crystal & symmetry & observed & method & incompressibility [GPa] \\
\hline
tetragonal CuCl$_{2}$ & I4$_{1}$/a, no. 88 & - & r²SCAN+U & 19 \\
trigonal K3DyF6 & P-31m, no. 162 & - & DFT (r2SCAN) & 17 \\
Ca2CrOsO6 & P21/c & - & r²SCAN+U & 188 \\
trigonal PbHg$_{2}$F$_{6}$ & P321, no. 150 & - & DFT (r2SCAN) & 62 \\
trigonal CoNi & P-3m1, no. 164 & - & DFT-PBEsol & 238 \\
orthorhombic Bi$_{4}$O$_{7}$ & Cmcm, no. 63 & Bi4O7 (P-1): bulk modulus 101 GPa (synchrotron powder XRD in a diamond anvil cell) & DFT (r2SCAN) & 118 \\
cubic NaFe$_{3}$Ni$_{4}$Sb$_{4}$ & P-43m, no. 215 & - & DFT (r2SCAN) & 106 \\
NbO2F & R-3m & NbO2F (Pm-3m): bulk modulus 24.8 GPa & DFT (r2SCAN) & 71 \\